With PET-MAD-S 1.6 (machine-learned potential), we obtain for tetragonal IrO6W [P4/mmm, No. 123] (remark: without LO-TO splitting) a highest zone-center phonon frequency of 980 cm-1.
Calculations on a 2D slab of BiS3Sb (on the lattice of BiSbSe3) with GGA-PBEsol (remark: without LO-TO splitting) yield a highest zone-center phonon frequency of 252 cm-1.
With PBE+D3(BJ), we obtain for trigonal Al4SSe2Te [P3m1, No. 156] (+1.5% biaxial strain in the (0001) plane) a lattice constant a of 3.827 Å, a lattice constant c of 16.16 Å, a density of 3.447 g/cm³, a mean distance to the nearest neighbour of 2.486 Å, a shortest distance from Te to its first shell of neighbours of 2.617 Å and a longest distance from Te to its first shell of neighbours of 2.617 Å.
In experiments on ZnS (P63mc), the band gap is 3.91 eV (2H, 2 K, gap at Gamma). With r²SCAN, we obtain for hexagonal zinc(II) sulfide (started as wurtzite) a computed band gap of 2.78 eV.
Calculations on monoclinic AgAlSSe [Cc, No. 9] (-1.5% biaxial strain in the (010) plane) with GGA-PBE yield a volume of 23.0 Å³/atom.
In experiments on Co2GeMn (Fm-3m) at ambient pressure, the ordered moment is 3.25 μB (for Mn, XMCD). Calculations on L21 Co2GeMn (at 8 GPa) with LDA yield a density of states within about 0.2 eV of the Fermi level of 0.397 states/eV per atom, a mean Fermi velocity of 4.240 10⁵ m/s, a spin polarisation near the Fermi level of 51.52 % and a largest spin moment on one atom of 2.832 μB.
Experimentally, In0.5Al0.5P (zincblende random alloy, F-43m) has a smallest direct gap of 2.6 eV (film, low-temperature optical absorption). With B3PW91, we obtain for tetragonal AlInP2 [P-4m2, No. 115] (-2% uniaxial strain along [001]) a computed smallest direct gap of 2.954 eV.
Calculations on FeB-type PtY with GGA-PBEsol yield a density of 11.04 g/cm³, a mean distance to the nearest neighbour of 2.852 Å, a lattice constant a of 6.918 Å, a lattice constant b of 4.490 Å, a lattice constant c of 5.503 Å and a mean distance from the Pt site to its 2 nearest neighbours of 2.859 Å.